First-principles data

r²SCAN+rVV10 predicts that trigonal Mn3HgSe3Te (No. 156) (spins ferromagnetic) has a volume per atom of 27.6 A^3/atom.

r²SCAN+D3(BJ) predicts that rhombohedral Lu2CCl2 (No. 166) has a volume per atom of 20.1 A^3/atom.

r²SCAN predicts that orthorhombic HfBa2STe2Se (No. 71) (-0.8% biaxial strain in the (010) plane) has a volume per atom of 32.2 A^3/atom.

r²SCAN predicts that tetragonal Ni9FeNb2 (No. 123) has a volume per atom of 11.7 A^3/atom.

LAK predicts that Heusler AlCo2Ti (remark: doubtful) has a volume per atom of 12.8 A^3/atom.

SevenNet-l3i5 (machine-learned potential) predicts that monoclinic Zn2Au2LaLi (No. 12) has a volume per atom of 20.4 A^3/atom.

r²SCAN gives TiTaNiCu2 (P4/nmm) (-3.6% biaxial strain in the (110) plane) a volume per atom of 13.1 A^3/atom.

PET-OMat-S (machine-learned potential) predicts that trigonal Sn2NiPd2Au (No. 156) has a volume per atom of 17.1 A^3/atom.

MACE-MPA-0 (machine-learned potential) predicts that rhombohedral ScLaP2 (No. 166) has a volume per atom of 22.8 A^3/atom.

r²SCAN gives orthorhombic Au3Cu2Sb (No. 65) a volume per atom of 16.9 A^3/atom.

rVV10 predicts that C18H10Cl2N2O4 (P21/c) has a volume per atom of 10.1 A^3/atom. Experimentally, it has a volume of 10.73 Å³/atom (300 K, diffraction).

r²SCAN50 gives rhombohedral Sn2NiMgO6 (No. 146) (spins ferromagnetic) a volume per atom of 10.8 A^3/atom.

r²SCAN gives La4Ir3Ge (Pmm2) (at 3 GPa) a volume per atom of 24.0 A^3/atom.

PET-OMat-S (machine-learned potential) predicts that Ti3Co2Si3 (Cmcm) (-1.2% uniaxial strain along [010]) has a volume per atom of 13.6 A^3/atom.

HSE06 gives orthorhombic Sn4ZnAlIn4Mg2 (No. 23) (-0.5% biaxial strain in the (010) plane) a volume per atom of 24.9 A^3/atom.

PBEsol gives monoclinic ordered NbMo2.5W2.5 (No. 13) (-0.5% biaxial strain in the (001) plane) a volume per atom of 15.7 A^3/atom.

r²SCAN+rVV10 predicts that N-Nb2O5 (C2/m) has a volume per atom of 14.0 A^3/atom. In experiments on Nb2O5 (C2/c), the volume is 11.91 Å³/atom (diffraction).

PBEsol predicts that MnFe2MgN (P4/mmm) has a volume per atom of 10.7 A^3/atom.

PET-OMat-S (machine-learned potential) predicts that trigonal CSi3 (No. 156) has a volume per atom of 14.8 A^3/atom.

PBEsol gives cubic Se (No. 221) a volume per atom of 21.6 A^3/atom. When Se (P21/c) is measured, the volume is 29.25 Å³/atom (150 K, diffraction).

PBEsol gives tetragonal Zn4CoNb5 (No. 123) a volume per atom of 15.1 A^3/atom.

r²SCAN+SOC predicts that MgTe (P42/mnm) (+1% uniaxial strain along [100]) has a volume per atom of 35.2 A^3/atom. Experimentally, unstrained MgTe (P63mc) has a volume of 33.00 Å³/atom (diffraction).

vdW-DF2 predicts that rhombohedral InB4P3As2 (No. 160) has a volume per atom of 16.8 A^3/atom.

HSE06+D3(BJ) gives orthorhombic CO2 (No. 60) (at 6 GPa) a volume per atom of 11.1 A^3/atom. Measurements on CO2 (Pa-3) at ambient pressure find a volume of 14.82 Å³/atom (150 K, diffraction).